Within DFT-PBE, 4H-ZnS (space group P63mc) (-1.5% biaxial strain in the (0001) plane) is found to have an electron effective mass of 0.17 m0. As measured, unstrained ZnS (F-43m) has an electron mass of 0.2 m_e (infrared cyclotron resonance in pulsed fields). monoclinic cadmium mercury zinc telluride (CdHgZn3Te5) (space group Cm, no. 8) (uniaxial [001] strain of +2%) was studied in DFT-PBEsol, where its electron effective mass equals 0.05 m0. rhombohedral indium gallium zinc oxide (InGaZnO4) (space group R3m, no. 160) (uniaxial [0001] strain of +3%) was studied in DFT-PBE, where its electron effective mass equals 0.19 m0. Experimentally, unstrained InGaZnO4 (amorphous) has an electron mass of 0.34 m_e. trigonal Al2PAs (space group P3m1, no. 156) ((11-20) plane strained biaxially by -4.5%) was studied in PBE+D3(BJ)-ATM, where its electron effective mass equals 0.35 m0. rhombohedral ZnCdGeSiO6 (space group R3, no. 146) was studied in WC, where its electron effective mass equals 0.25 m0. Within revTPSS, orthorhombic diniobium pentoxide (Nb2O5) (space group Pbam, no. 55) is found to have an electron effective mass of 1.02 m0. In the lab, Nb2O5 (α) shows an electron mass of 4 m_e (oxygen-deficient, n-type, Seebeck effect). Within PW91, K2NiF4-type distrontium titanate ((110) plane strained biaxially by -1%) (remark: doubtful) is found to have an electron effective mass of 0.61 m0. monoclinic FePdAs2Se2 (space group P21, no. 4) (pressurized to 5 GPa) was studied in DFT-PBEsol (remark: doubtful), where its electron effective mass equals 1.02 m0. Within GLLB-SC, monoclinic Zn2SnGeN4 (space group Pc, no. 7) is found to have an electron effective mass of 0.13 m0. monoclinic nickel tin niobium oxide (NiSnNb2O8) (space group C2/m, no. 12) ((001) plane strained biaxially by -0.5%) was studied in PBE+U, where its electron effective mass equals 1.73 m0. Within GFN1-xTB (tight binding), trigonal carborundum (SiC) (space group P3m1, no. 156) (uniaxial [0001] strain of +3%) is found to have an electron effective mass of 0.61 m0. In the lab, unstrained SiC (phase not stated) shows an electron mass of 0.6 m_e (mean value). tetragonal Al3P2As (space group I-4m2, no. 119) was studied in MS2 (remark: doubtful), where its electron effective mass equals 0.33 m0. trigonal K3Cl2Br (space group P-3m1, no. 164) ((0001) plane strained biaxially by +2%) was studied in LDA (VWN), where its electron effective mass equals 0.36 m0. orthorhombic rubidium vanadium oxide (RbV2O5) (space group Pmmn, no. 59) was studied in DFT-r2SCAN (remark: doubtful), where its electron effective mass equals 6.32 m0. Within DFT-PBE, Zr2TiSiO8 (space group Cmm2) (remark: doubtful) is found to have an electron effective mass of 1.71 m0. CsCl-type caesium auride was studied in GLLB-SC, where its electron effective mass equals 0.31 m0.